First-principles data

Calculations on brannerite-type ZnV2O6 (space group C2/m) with HSE06 yield a calculated energy gap of 3.67 eV. When ZnV2O6 (C2/m) is measured, the band gap is 2.09 eV (powder, diffuse reflectance). Calculations on SrAg2Sn2 (space group I4/mmm) with r2SCAN yield a calculated energy gap of 0.00 eV. Calculations on Mg2PtO4 (space group Imma) with GW (G0W0 from r²SCAN) yield a calculated energy gap of 3.45 eV. With GW (G0W0 from r²SCAN), we obtain for In3AsSe3 (space group R3m) (start: r²SCAN) a calculated energy gap of 1.58 eV. With HSE06, we obtain for copper iodide (space group P3m1) a calculated energy gap of 2.96 eV. As measured, CuI (γ, zincblende, F-43m) has a band gap of 3.12 eV (0 K, direct). With r²SCAN+rVV10, we obtain for KCaH3 (space group Pnma) a calculated energy gap of 3.79 eV. With DD-RSH-CAM with spin-orbit coupling, we obtain for NaSr2SbO (space group P4/mmm) a calculated energy gap of 1.10 eV. With HSE06, we obtain for sodium tetratellurite (space group P-1) a calculated energy gap of 4.26 eV. Calculations on Cd2SiS4 (space group I-4) with HSE06 yield a calculated energy gap of 3.10 eV. With HSE06, we obtain for KNaCa2(CO3)2F2 (space group P-3m1) a calculated energy gap of 5.74 eV. With r²SCAN+rVV10, we obtain for MgPt2ZnSn2 (space group P-4m2) a calculated energy gap of 0.00 eV. With PBEsol, we obtain for delta′-dititanium nitride a calculated energy gap of 0.00 eV. With HSE06, we obtain for PbLuCuS3 (space group Cmcm) a calculated energy gap of 2.35 eV. With HSE06, we obtain for vacancy-ordered double perovskite Cs2SnBr6 (space group Fm-3m) a calculated energy gap of 2.50 eV. Calculations on Ca2PI (space group R-3m) with G0W0 with spin-orbit coupling yield a calculated energy gap of 3.01 eV. Calculations on CsSiH3 (space group R3m) with HSE06 yield a calculated energy gap of 3.34 eV.